DFT results

MACE-MPA-0 (machine-learned potential) predicts that cubic Sn4Ni5Co3V4 in P-43m, cubic has a volume of 13.8 Å³/atom.
DFT (r2SCAN) predicts that the (001) η-Sn4Au surface in Ccce, orthorhombic (12.9 Å thick film) has a density of states within about 0.2 eV of the Fermi level of 0.435 states/eV per atom.
DFT-PBEsol predicts that cubic NbSrKPO6 in F-43m, cubic has a density of states within about 0.4 eV of the Fermi level of 0.372 states/eV per atom.
DFT (r2SCAN) predicts that a niobium substitutional on titanium (NbTi) in monoclinic SnTiS4 in P2/m, monoclinic (on 1 of 4 sublattice sites) has a density of states within about 0.4 eV of the Fermi level of 0.155 states/eV per atom.
AM05 predicts that trigonal AlGaInSb3 in P3m1, trigonal (ε_biaxial = +1%, strain plane (0001) in the ordered-cell basis) has a calculated gap between filled and empty levels of 0.000 eV.
LAK predicts that a neutral niobium antisite on the aluminum site (NbAl) (site 2 of 2) in orthorhombic Nb3TaAl4O16 in Immm, orthorhombic (24-atom supercell, referenced to the pure elements) (remark: doubtful: it includes the strain energy of another functional's geometry) has a formation energy of 1.51 eV.
DFT (r2SCAN) predicts that monoclinic BiAl4Ni8Sb3 in Cm, monoclinic (remark: doubtful: it includes the strain energy of another functional's geometry) has an energy of mixing from Ni2AlBi and Ni2AlSb in the Pmn21 structure of 10.54 meV/atom.
HSEsol gives the (10-10) surface of wurtzite CdSe in P63mc (7.4 Å film) an ionization energy of 6.22 eV. In experiments on CdSe (wurtzite, P63mc), the ionisation energy is 6.62 eV (photothreshold).
revPBE+D3(BJ) gives a 2D sheet of rhombohedral indium monotelluride in R3m, rhombohedral (layer number N = 1) (remark: doubtful: it includes the strain energy of another functional's geometry) a formation energy of -0.12 eV/atom.
DFT (LDA) predicts that the (001) monoclinic hafnia surface in P21/c, monoclinic (5.2 Å thick film) has an electron affinity of 3.20 eV. In experiments on HfO2 (phase not stated), the electron affinity is 2.5 eV.
DFT (r2SCAN) predicts that a neutral S vacancy in chalcopyrite CuAlS2 in I-42d (32-atom cell, from the pure elements) has a formation energy of 3.86 eV.
DFT (LDA) gives the (110) rock-salt yttrium mononitride surface (8.7 Å thick film) (remark: doubtful: it includes the strain energy of another functional's geometry) a surface energy of 2.66 J/m2.
DFT-PBEsol predicts that tetragonal Y4P2SeS2 in P-42m, tetragonal (remark: doubtful: it includes the strain energy of another functional's geometry) has an energy of mixing from Y4P2Se3 and Y4P2S3 in the P-43m structure of -3.933 meV/atom.
revPBE gives a (111) film of Ni3Fe (about 10 Å thick, with Co for the outermost Ni) a net magnetic moment of 1.54 μB/atom.
DFT (LDA) predicts that the (001) surface of β-TaNO in P21/c (5.1 Å film) has a surface energy of 1.99 J/m2.
PET-OMat-S+D3(BJ) (machine-learned potential) predicts that Li3PSe4 in I-42m has an elastic constant C44 of 15.63 GPa and a highest zone-centre vibration of the computed cell of 422.6 cm⁻¹.
DFT (LDA) predicts that a film, in (100) orientation, of tantalum trialuminide (roughly 8 Å in thickness, outermost Al sites occupied by In) has a work function of 4.53 eV.
PET-OMAD-S (machine-learned potential) predicts that TiNbSi4 in Amm2 has a formation energy of -0.61 eV/atom.
DFT-PBEsol gives the (11-20) surface of Si2CGe in R3m (5.0 Å film) a mean distance to the nearest neighbour of 1.999 Å, a distance between the film's outermost nuclei of 4.681 Å and a shortest distance between two atoms of 1.807 Å.
DFT-PBE predicts that the (11-20) rhombohedral Al2MgN2 surface in R-3m, rhombohedral (7.6 Å thick film) has a calculated smallest direct gap of 0.800 eV.
DFT-PBEsol predicts that the (100) monoclinic TiZrGe2Si2 surface in C2, monoclinic (6.6 Å thick film) has a surface energy of 1.73 J/m2.
SevenNet-l3i5 (machine-learned potential) predicts that the (10-10) surface of hexagonal InGaO3 in P63/mmc (11.5 Å film) has a surface energy of 0.90 J/m2.
DFT (LDA) predicts that In7Sb7S7P2Te12 in R3 (far pair) has a calculated gap between filled and empty levels of 0.000 eV.
LDA (VWN) gives the (110) tetragonal CoMnHf2 surface in P4/mmm, tetragonal (8.8 Å thick film) (remark: doubtful: it includes the strain energy of another functional's geometry) a surface energy of 2.55 J/m2.
PET-OMat-S (machine-learned potential) predicts that a neutral vacancy on the cesium sublattice (VCs) (13-fold site) in trigonal Au6Cs4S5 in P31m, trigonal (30-atom supercell, referenced to the pure elements) has a formation energy of 2.53 eV.
LAK gives rhombohedral NiCo2V in R-3m, rhombohedral (remark: doubtful) a net magnetic moment of 0.33 μB/atom.
DFT-PBE gives the (001) surface of rock-salt CaO in Fm-3m (9.7 Å film) a calculated band gap of 2.86 eV. Experiment gives bulk CaO (Fm-3m) an optical gap of 6.9 eV (at an unstated temperature).
DFT (r2SCAN) gives Li2SnN2 in P-3m1 a calculated band gap of 2.55 eV.
DFT-PBEsol gives the (100) orthorhombic W3Ge2Si4 surface in Fmm2, orthorhombic (4.6 Å thick film) a work function of 4.77 eV.
PBEsol0 gives a neutral vacancy on the phosphorus sublattice (VP) (site 2 of 2) in orthorhombic Ga4P3As in Amm2, orthorhombic (supercell size: 32 atoms) (remark: doubtful) a net spin moment of the cell of 0.500 μB and a largest spin moment on one atom of 0.053 μB.
hybrid DFT (HSE06) gives a 2D sheet of Bi2Sb2TeSe5 an ionization energy of 6.00 eV.
DFT (LDA) predicts that a germanium substitutional on antimony (GeSb) (site 5 of 5) in trigonal BiSb5Te6 in P3m1, trigonal (doped with 20% germanium) (remark: doubtful) has a net spin moment of the cell of 0.000 μB and a largest spin moment on one atom of 0.000 μB.